Q: What does DFT (PBEsol) give for TeO3 (R-3c)?
A: The cell volume per atom is 11.7 Å³ per atom.
When it is measured, the volume is 11.27 Å³/atom (diffraction).

Task: estimate the MACE-MPA-0 (machine-learned potential) result for AlB2-type TiB2 (P6/mmm).
Answer: cell volume per atom 8.5 Å³ per atom
Measurements on TiB2 (P6/mmm) find a volume of 8.55 Å³/atom (diffraction).